Computed values

CdMgSe₄Zn₂ (Pm) was studied in PBE, where its electron effective mass equals 0.11 m_e. Within PBEsol, Zr substituting for La in LaNbO4 (I41/a) (1 in 4) (remark: doubtful: the moment doesn't fit the electron count, so bands are partly filled on this k-mesh) is found to have a net spin moment of the cell of 0.768 μB and a largest spin moment on one atom of 0.460 μB. Within LDA, a two-dimensional structure of GeSb₄SnTe₈ (C2/m) (1 layer) is found to have a calculated smallest direct gap of 0.811 eV. Within PBE, an Al_Zn center (site 1 of 2) in α-O₈V₂Zn₃ (1 in 6) is found to have a lattice constant a of 6.110 Å, a lattice constant b of 11.56 Å, a lattice constant c of 8.341 Å, a mean distance from the doped site to its 6 nearest neighbours of 1.951 Å and a change in volume per atom of -2.289 %. A V_Sn⁰ center in InSnTa₆ (Pm-3) (32-atom cell) was studied in PBE, where its density of states within about 0.4 eV of the Fermi level equals 1.200 states/eV per atom. CoFe₃ (P4/mmm) was studied in LDA (VWN), where its density of states within about 0.4 eV of the Fermi level equals 0.851 states/eV per atom, its spin polarisation near the Fermi level equals 1.97 % and its largest spin moment on one atom equals 2.498 μB. Sc4In4AlGaN10 (Pm) was studied in HSE03, where its calculated band gap equals 2.8 eV. Within PBE, the (0 0 1) rocksalt NZr surface (Fm-3m) (13.8 Å film) is found to have a surface energy of 1.4 J/m2. Within PET-MAD-S 1.6 (machine-learned potential), a Br_S center (site 2 of 3) in S₄Se₄Sn₃Ti (Cm) (1 in 8) is found to have a substitution energy of -0.7 eV. Within PBE, the (11-20) HgN₂Ti surface (P3m1) (5.1 Å film) is found to have a surface energy of 0.9 J/m2. A two-dimensional structure of beta-CdH₂O₂ (2 layers) was studied in PBEsol+D3(BJ), where its cleavage energy equals 1.0 J/m2. Within PBEsol, the (11-20) CGe₂Si surface (P3m1) (7.1 Å film) is found to have a surface energy of 0.8 J/m2. Al₇Ni (Fmmm) was studied in EAM (force field), where its volume equals 16 Å³/atom. Within PBE, the (11-20) ordered Ga₀.₅Al₀.₅P surface (R3m) (7.8 Å film) is found to have an ionization potential of 5.6 eV. Within PBE, the (1 1 0) Co₂FeNi₂ surface (I4/mmm) (5.3 Å film) is found to have a work function of 4.7 eV. Within PET-OMat-S (machine-learned potential), MgZn₂ (Cmcm) (remark: doubtful: the cell and its end members may not have kept one structure) is found to have an energy of mixing from Zn and Mg in the P63/mmc structure of -63.04 meV/atom. Within PBEsol, the (1 0 0) IrO₄Pt surface (P-42₁m) (4.6 Å film) (remark: doubtful: it includes the strain energy of another functional's geometry) is found to have a surface energy of 1.7 J/m2. In the lab, MnNi2Sb (Fm-3m) shows a saturation moment per atom of 0.8175 μB (low-temperature magnetization). Within PBEsol, Heusler MnNi₂Sb (Fm-3m) is found to have a magnetic moment of 1.0 μB/atom. In experiments on LiPZn (F-43m), the volume is 16.08 Å³/atom (diffraction). LiPZn (F-43m) was studied in PET-OMAD-S (machine-learned potential), where its volume equals 15 Å³/atom. A film with its surfaces parallel to the (001) planes of Ta (about 10 Å thick, with Au for the outermost Ta) was studied in PBEsol, where its density of states within about 0.2 eV of the Fermi level equals 0.938 states/eV per atom. A two-dimensional structure of 1T-HfS₂ (P-3m1) (4 layers) was studied in HSE06@PBE, where its ionization potential equals 6.9 eV. Within PBEsol, the (0 1 0) Al₂Ga₂Sr surface (C2/m) (6.6 Å film) (remark: doubtful) is found to have a density of states within about 0.2 eV of the Fermi level of 0.551 states/eV per atom. Within MACE-MPA-0 (machine-learned potential), a Si_P center in a sheet of P (1 in 32) is found to have a substitution energy of 0.5 eV. Within HSE06@PBE, the (0 0 1) Cs₃F₂H surface (Immm) (6.4 Å film) is found to have a calculated smallest direct gap of 4.039 eV. ordered PbSe₀.₅Te₀.₅ (R-3m) was studied in GFN1-xTB (tight binding), where its volume equals 28 Å³/atom. Within PBEsol, AgCu₂Sn (Pmn2₁) is found to have a lattice constant a of 4.438 Å, a lattice constant b of 5.024 Å, a lattice constant c of 5.514 Å, a density of 9.554 g/cm³, a mean distance to the nearest neighbour of 2.706 Å and a shortest distance between two atoms of 2.685 Å. AlCo₄Ti (F-43m) was studied in optB86b-vdW, where its density of states within about 0.4 eV of the Fermi level equals 1.305 states/eV per atom. In experiments on CuGaS2 (I-42d), the electronic permittivity is 6.15 (chalcopyrite) and the refractive index is 2.67 (chalcopyrite). Within PBE, chalcopyrite CuGaS₂ (I-42d) (remark: doubtful) is found to have a mean electronic relative permittivity of 8.926 and a long-wavelength refractive index (mean over directions) of 2.988. Measurements on C (Fd-3m) find a longitudinal speed of sound of 17.5 km/s (diamond), a transverse speed of sound of 12300 m/s (diamond) and a Debye temperature of 2230 K (diamond). diamond (C) was studied in LDA, where its longitudinal speed of sound in a polycrystal equals 18.24 km/s, its transverse speed of sound in a polycrystal equals 12.29 km/s and its elastic Debye temperature equals 2247 K. Within PBEsol, a Co_Mo center in Mo (Im-3m) (1 in 32) is found to have a density of states within about 0.4 eV of the Fermi level of 0.714 states/eV per atom, a spin polarisation near the Fermi level of -1.98 %, a net spin moment of the cell of 2.106 μB and a largest spin moment on one atom of 1.571 μB. Within PBEsol, the (0 1 0) ordered Ge₀.₅Si₀.₅O₂ surface (Pc) (15.3 Å film) is found to have a mean distance to the nearest neighbour of 1.642 Å, a distance between the film's outermost nuclei of 13.23 Å and a shortest distance between two atoms of 1.536 Å. Within PBEsol, the (11-20) C₂ScTa surface (R-3m) (9.5 Å film) is found to have a work function of 3.7 eV.